Simulation summary

crystal	space group	system	experimental value	method	remark	net magnetic moment μ [μB per atom]
CeTe3	-	sheet, +2% biaxial strain in its plane	-	r²SCAN+rVV10	-	0.2
orthorhombic Cr₂V₄O₁₃	Fmmm, No. 69	-	-	DFT-r2SCAN	-	0.3
rhombohedral SnZnTiTe₄	R3m, No. 160	-	-	vdW-DF-C09	-	0.0
ilmenite (TiFeO₃)	-	+6.75% shear strain between [1-100] and [0001]	-	DFT-PBEsol	-	0.8
tetragonal SrCaRu₂O₆	I4̄2m, No. 121	at 12 GPa	-	DFT-PBEsol	-	0.3
ZnFeSe2	P-4m2	-1% uniaxial strain along [001]	-	rev-vdW-DF2	-	0.0
orthorhombic FePtNi₆	Cmcm, No. 63	+1.5% biaxial strain in the (010) plane	-	DFT-PBE	-	0.9
orthorhombic FePtPdNi	Pmmm, No. 47	-1% uniaxial strain along [010]	-	DFT (LDA)	-	1.1
monoclinic Mn₂PCl	Cm, No. 8	+1.2% biaxial strain in the (001) plane	-	DFT-PBE	-	0.0
B2 AuMn	Pm-3m	-	-	DFT (LDA)	not the ground state	2.0
orthorhombic Sr₂Co₂Ge	Fdd2, No. 43	-	-	DFT-PBE	-	0.3
cubic BaRuO₃	-	-	saturation moment per atom 0.16 μB (3C cubic perovskite)	DFT (LDA)	-	0.2
trigonal WMo₂ReS₈	P3m1, No. 156	-0.5% biaxial strain in the (0001) plane	-	DFT-PBE	-	0.0
orthorhombic Gd₃Pd₂Ni₁₁B₂	Cmmm, No. 65	-	-	PBE+U	-	1.1
tetragonal CeAlGe	I4₁md, No. 109	+1.5% uniaxial strain along [100]	unstrained CeAlGe (I41md): saturation moment per atom 0.2667 μB (in a saturating field, along a, 1.8 K, vibrating-sample magnetometry at 140 kOe)	DFT-PBEsol	-	0.3
orthorhombic MnFeNi₂	Pmmm, No. 47	+1% biaxial strain in the (001) plane	-	LDA (VWN)	-	0.0
layered Li₂MnO₃	-	-	-	HSE03	-	0.0
hexagonal MnS	P6₃/mmc, No. 194	at 2 GPa	-	DFT-PBEsol	-	1.0
cubic NiCr₂O₄	-	-2.25% uniaxial strain along [001]	unstrained NiCr2O4 (spinel, Fd-3m): saturation moment per atom 0.043 μB	DFT-PBEsol	-	0.6
PbTi2ZrO6	P4/mmm	-	-	PBE+rVV10L	-	0.1
tetragonal Ba₂VCrO₆	P4/mmm, No. 123	-	-	DFT-r2SCAN	-	0.3
triclinic NaMnO₂	P1̄, No. 2	+1% uniaxial strain along [001]	-	vdW-DF	-	0.0
cubic Ba₂NiCdC₆	Fm3̄m, No. 225	-	-	DFT-PBE	-	0.0
monoclinic CrF₂	P2₁/c, No. 14	+2.25% uniaxial strain along [100], other dimensions held	-	DFT-PBEsol	-	1.3
monoclinic Cr₃V₂O₈	P2₁, No. 4	-	-	PBE+U	-	0.9
Na3FeO4	Pmn21	+0.8% biaxial strain in the (001) plane	-	mBJ	-	0.4
orthorhombic MoFe₂B₄	Immm, No. 71	+1.5% uniaxial strain along [001]	-	LAK	doubtful: the cells may be in different spin or electronic states, so their differences needn't come from the stated change	0.5
O3-type NaCrS2	R-3m	-	-	DFT-HSE06	-	0.8
cubic MnAg₂Sn	Fm3̄m, No. 225	-	-	DFT-PBE	-	1.0
Sr2MgReO6	Fm-3m	-	-	WC	-	0.1
orthorhombic SrMnCO₂	Pmmm, No. 47	-	-	HSEsol	-	0.0
rhombohedral CoCu₂Al₂	R3m, No. 160	-	-	DFT-PBEsol	-	0.2